r²SCAN gives DyMg3 (space group Fm-3m) a shear elastic modulus of 30 GPa and an elastic modulus (E) of 72 GPa. r²SCAN gives KNb(BO3)2 (space group R-3) a B_0 of 58 GPa. r2SCAN+rVV10 predicts that Cs6Ta5ReOCl4F30 (space group P1) has a B_0 of 16 GPa. HSE06 gives LaYNb2O2N4 (space group Pmc21) a ΔE_f of -1.96 eV atom⁻¹. Boltzmann equation in r2SCAN, with Ge's mass set to 28.1 predicts that Os2GeSi2 (space group Pbcn) (temperature: 300, mass of: Ge, mass: 28.1) has an off-diagonal share of the phonon thermal conductivity at room temperature from r2SCAN Boltzmann transport with one atomic species assigned a different mass of 5.00 %, a r2SCAN BTE 4ph share of heat-carrying phonon scattering at room temperature with mass substitution on one element of 5.0 %, a phonon mean free path at 50% cumulative lattice thermal conductivity at room temperature (BTE, r2SCAN, one element's mass changed) of 100.9 nm, a κ_L along a at room temperature (BTE, r2SCAN, one element's mass modified) of 6.50 W/(m·K), a b-axis lattice thermal conductivity at room temperature (BTE, r2SCAN) with the atomic mass of one element changed of 6.60 W/(m·K) and a phonon thermal conductivity in the c direction at room temperature from the BTE with r2SCAN force constants and one element assigned a different mass of 9.05 W/(m·K). HSE06 gives CaCoO2 (space group R-3m) a calculated band gap of 4.07 eV. HSE06 gives FeOsSi4 (space group Cmce) a calculated band gap of 1.30 eV. HSE06, of the electrons alone, at long wavelengths gives AgSbS2 (space group Cm) an optical birefringence of 0.468 and a refr. index of 3.046. When AgSbS2 (miargyrite, C2/c) is measured, the size of the birefringence is 0.45 (at 589 nm). r2SCAN+rVV10 predicts that cubic BAs (space group F-43m) (temperature: 300) has a r2SCAN-BTE phonon thermal conductivity at room temperature, maximised over all directions of 1424.94 W/(m·K), a lattice contribution to the thermal conductivity at room temperature (directional average, single isotope per element, r2SCAN + BTE) of 1670.79 W/(m·K), a relative weight of four-phonon processes in the scattering of heat-conducting phonons at room temperature (r2SCAN Boltzmann transport) of 24.0 %, a κ-weighted median phonon MFP (r2SCAN, BTE, 300 K) of 1290.8 nm, a κ_ph,a (300 K, r2SCAN BTE) of 1424.94 W/(m·K) and a r2SCAN lattice thermal conductivity κ_L in the b direction at room temperature from the phonon Boltzmann equation of 1424.94 W/(m·K). In experiments on it, the thermal conductivity is 1180 W/(m K) (zincblende, single crystal, 298 K, isotopically pure 11B, highest of many spots, time-domain thermoreflectance). PBEsol gives Cd3InS4 (space group I-42m) a ΔE_f of -0.52 eV atom⁻¹. r²SCAN predicts that Sc2MgTiB4N2 (space group R-3m) has a shear elastic modulus of 138 GPa and an elastic modulus (E) of 332 GPa. PBEsol predicts that Sc2ZnB6 (space group P6/mmm) has a B_0 of 192 GPa. r2SCAN+U predicts that Zn2BeFeSi2O8 (space group R3) has a B_0 of 134 GPa. linear response in r2SCAN predicts that Ba3Al2Ge4 (space group P31m) has an electron-phonon coupling constant λ of 1.09. HSE06 gives BaSe3 (space group P-421m) a calculated band gap of 1.91 eV. As measured, BaSe3 (P-421m) has a band gap of 1.6 eV (powder, optical absorption edge). r²SCAN predicts that Mg5In2Ga (space group I4/mcm) has an intermediate-to-maximum principal plasma frequency ratio of 0.91, a total solar absorptance of a smooth, flat surface of 15 %, a light transmittance τ_v of a layer of thickness 10 nm under daylight illumination of 19 %, a localised surface plasmon Q factor (−ε_1/ε_2) for 532 nm light of 2.01, a power reflection coefficient at 532 nm of 84 % and a difference in %R between polarizations (λ = 532 nm) of 4 points. r²SCAN gives YSnGeSi6O (space group R-3m) an average volume per atom of 20.6 Å^3/atom. HSE06 with spin-orbit coupling predicts that PbCO3 (space group R3m) has a single-axis share of the spin texture at the conduction band minimum in HSE06 of 100 %, a HSE06 spin splitting at the conduction band minimum of 34 meV, a HSE06+SOC band gap of 4.48 eV, a valence-band-edge spin splitting calculated with HSE06 of 10 meV, a linear spin-splitting coefficient at the conduction band minimum (HSE06) of 0.50 eV Å and an overall proportion of CBM spin polarization along one axis from HSE06 of 50 %. In the lab, PbCO3 (Pnma) shows a band gap of 4.4 eV. r²SCAN predicts that BAsO3 (space group Pna21) has a calculated band gap of 5.26 eV. r²SCAN predicts that barium titanate (space group Cmc21) has a static dielectric constant ε_0 of 95.2. Experiment gives BaTiO3 (perovskite) a static permittivity of 1700 (ceramic, 298 K, at 2200 Hz). r2SCAN+U predicts that NiPt3O4 (space group Cmmm) has a ΔE_f of -0.66 eV atom⁻¹. HSE06 predicts that ZnSi6C6 (space group P-3m1) (spin polarisation off) has a calculated band gap of 0.46 eV. PBEsol predicts that RaThHg2Tl2 (space group P-6m2) has a net spin moment of 0.00 μB per atom. r²SCAN gives ThHfSnO6 (space group Pna21) a crystal density of 8.73 g/cm³, a formation energy with respect to competing phases of 48 meV per atom and a cohesive energy E_c of 6.86 eV atom⁻¹. HSE06, on the structure from r2SCAN+U, of the electrons alone, at long wavelengths predicts that Be4Al7CrO16 (space group Pm) has a refr. index of 1.773 and an optical birefringence of 0.015. r2SCAN+rVV10 gives SnGeS2 (space group P21/c) (temperature: 300) a c-axis lattice thermal conductivity at room temperature from the Boltzmann transport equation with r2SCAN of 2.46 W/(m·K). r²SCAN predicts that WMoN4 (space group P-6m2) (temperature: 300) has a c-axis lattice thermal conductivity at room temperature from the Boltzmann transport equation with r2SCAN of 96.63 W/(m·K) and a r2SCAN gain in phonon thermal conductivity at room temperature with all elements monoisotopic of 31.5 %. r²SCAN gives AgAl5 (space group P63/mmc) a ΔE_f of 0.00 eV atom⁻¹. r²SCAN predicts that ZnGeAsP (space group Cc) has an average volume per atom of 21.2 Å^3/atom. r²SCAN predicts that KSrHg2Sb2 (space group P-3m1) has a ΔE_f of -0.58 eV atom⁻¹. HSE06 gives In2Si2O5 (space group Pbcn) a net spin moment of 0.00 μB per atom. HSE06 predicts that Y6BeI12 (space group R-3) has a calculated E_g (direct) of 1.03 eV.